{"compound": "Lu3ScPb2Po2", "space_group": "R3m, no. 160", "method": "r2SCAN meta-GGA", "volume [Å³ per atom]": 29.5}
{"compound": "ThB6", "space_group": "Pm-3m", "method": "r2SCAN meta-GGA", "volume [Å³ per atom]": 9.9, "lab value": "volume = 9.80 Å³/atom (diffraction)"}
{"compound": "Th2O2Te3", "space_group": "P4mm, no. 99", "method": "GGA-PBEsol", "volume [Å³ per atom]": 25.1}
{"compound": "Hf2GeN2I4", "space_group": "Pm, no. 6", "method": "r²SCAN+D4", "volume [Å³ per atom]": 28.2}
{"compound": "Zn-In compound ZnIn3", "space_group": "R-3m, no. 166", "method": "r2SCAN meta-GGA", "volume [Å³ per atom]": 23.8}
{"compound": "CaSiH", "space_group": "Cmcm, no. 63", "method": "r2SCAN meta-GGA", "volume [Å³ per atom]": 16.8}
{"compound": "LiZr2N3 (lithium zirconium nitride)", "space_group": "Immm, no. 71", "method": "r2SCAN meta-GGA", "volume [Å³ per atom]": 11.7}
{"compound": "LiSnAsTe", "space_group": "Pca21, no. 29", "method": "r2SCAN meta-GGA", "volume [Å³ per atom]": 29.8}
{"compound": "KCu2Si2 (potassium copper silicide)", "space_group": "I4/mmm, no. 139", "method": "r2SCAN meta-GGA", "volume [Å³ per atom]": 17.5}
{"compound": "Na3TbTl4", "space_group": "R3m", "method": "r2SCAN meta-GGA", "volume [Å³ per atom]": 27.1}
{"compound": "BaAl2O(BO3)2", "space_group": "R32", "method": "r2SCAN meta-GGA", "volume [Å³ per atom]": 14.9}
{"compound": "BiWO3 (bismuth tungsten oxide)", "space_group": "Pm-3m, no. 221", "method": "r2SCAN meta-GGA", "volume [Å³ per atom]": 12.9}
{"compound": "scandium(III) chromate", "space_group": "Pbcn, no. 60", "method": "r2SCAN meta-GGA", "volume [Å³ per atom]": 16.2}
{"compound": "La2Yb", "space_group": "P-3m1", "method": "r2SCAN meta-GGA", "volume [Å³ per atom]": 37.4}
{"compound": "Li-Mg-Co-Al compound LiMgCoAl3", "space_group": "P3m1, no. 156", "method": "r2SCAN meta-GGA", "volume [Å³ per atom]": 14.2}
{"compound": "half-Heusler MgAuSn", "method": "r2SCAN meta-GGA", "volume [Å³ per atom]": 22.3, "lab value": "volume = 21.95 Å³/atom (diffraction)"}